DFT results

According to DFT (PBEsol), PtCu2Al3 intermetallic in P4/mmm has a volume of 13.5 Å³ per atom.

According to DFT (PBE), the barium nickel antimonide Ba5Ni5Sb in P-6m2 has a largest spin moment on one atom of 0.000 μB.

At the DFT (r2SCAN) level, the ruthenium niobium vanadium nitride Ru2NbVN4 in Cm (+2.4% biaxial strain parallel to (001)) shows a density of states within about 0.2 eV of the Fermi level of 0.527 states/eV per atom, an energy relative to the unstrained cell of 14.77 meV/atom and a mean in-plane stress, positive in tension of 9.643 GPa.

At the DFT (r2SCAN) level, 3C-barium ruthenium trioxide (under 2 GPa) (remark: doubtful) shows a volume of 12.9 Å³ per atom. Measurements on BaRuO3 (R-3m) at ambient pressure find a volume of 13.78 Å³/atom (diffraction).

At the DFT (PBEsol) level, the tantalum tungsten nitride TaW2N3 in P-6m2 ([0001] axis strained uniaxially by +2%) shows a mean transverse strain of -0.511 %.

At the DFT (PBEsol) level, the potassium lanthanum titanium oxide KLaTi2O6 in Pmm2 shows a calculated band gap of 1.87 eV.

At the DFT (LDA) level, PtPdSe2S2 in P21 (+1.5% uniaxial strain along [100]) (remark: doubtful: it relaxed to a cell whose proportions differ from the given one's by over 8%) shows a volume of 18.7 Å³ per atom.

According to DFT (LDA), PbSi5N8 in Pm has a mean distance from the Pb site to its 4 nearest neighbours of 2.069 Å.

According to SCC-DFTB (tight binding), metallic silver (Ag) ([110] axis strained uniaxially by +1.2%) has a calculated band gap of 0.00 eV. Experimentally, unstrained Ag (Fm-3m) has a band gap of 0 eV (a metal, no gap).

According to CHGNet 0.3.0 (machine-learned potential), NaTiNBr in R3m (-1% biaxial strain parallel to (11-20)) has a volume of 16.3 Å³ per atom.

According to r2SCAN+rVV10, alpha-tin(II) oxide in P4/nmm has a lattice constant a of 3.800 Å, a lattice constant c of 4.754 Å, a density of 6.517 g/cm³, a mean distance to the nearest neighbour of 2.221 Å and a shortest distance from Sn to another atom of 2.221 Å. When it is measured, a = 3.793 Å (litharge type (B10)) and the density is 6.446 g/cm³ (tetragonal).

According to DFT (r2SCAN), GaInN2 in Cm (remark: doubtful: it includes the strain energy of another functional's geometry) has an energy of formation of -0.30 eV per atom.